DFT results

## BiSbSTe2 in R3m
MACE-MPA-0+D3(BJ) (machine-learned potential) results
atomic volume: 30.1 Å³/atom

## AlGaNAs in P3m1, -3% biaxial strain in the (0001) plane
PET-OMAD-S (machine-learned potential) results
atomic volume: 15.4 Å³/atom

## Na6CS in Pmmm
WC results
atomic volume: 26.7 Å³/atom

## In (indium metal) in P6_3/mmc
DFT-PBE results
atomic volume: 27.1 Å³/atom
experimental value: In (I4/mmm): volume = 26.02 Å³/atom (diffraction)

## Rh3Pt5 in I4/mmm, -0.5% biaxial strain in the (001) plane
PET-OMat-S (machine-learned potential) results
atomic volume: 15.0 Å³/atom

## Ti2CN in Pmmn, +1.6% uniaxial strain along [100]
MACE-MPA-0 (machine-learned potential) results
atomic volume: 9.9 Å³/atom

## HgCdAsCl in P3m1, at 0.5 GPa
SevenNet-l3i5 (machine-learned potential) results
atomic volume: 31.4 Å³/atom

## AlLa6Sb in P4/mmm
DFT-PBE results
atomic volume: 31.3 Å³/atom

## chalcopyrite-type LiPN2
DFT-PBE results
atomic volume: 9.5 Å³/atom
experimental value: volume = 9.31 Å³/atom (diffraction)

## ordered K2Se0.25S0.75 in Pm-3m
DFT-PBE results
atomic volume: 35.7 Å³/atom

## LaAlNb2O8 in C2
DFT (LDA) results
atomic volume: 12.4 Å³/atom

## Cs2NaLaCl6 (cesium sodium lanthanum chloride) in P4/mmm
MACE-MPA-0 (machine-learned potential) results
atomic volume: 35.3 Å³/atom